formula  space group  case  functional  conduction band minimum below the vacuum level [eV]  measured
alpha-SnSe  -  2D slab, 4 layers thick  DFT-LDA  3.92  SnSe (orthorhombic (GeS-type, Pnma)): electron affinity = 4.03 eV ((100) face, photoemission plus optical absorption)
Al3N2As  -  (100) film, about 10 Å thick (on the ordered crystal's own axes), with P for the outermost As  DFT (PBE)  3.84  -
PbFCl-type BaFCl (100) surface  -  film 8.9 angstroms in thickness  DFT-LDA  1.54  -
ZnSiO₃ (100) surface  C2/m  film 5.9 angstroms in thickness  DFT (PBE)  4.05  -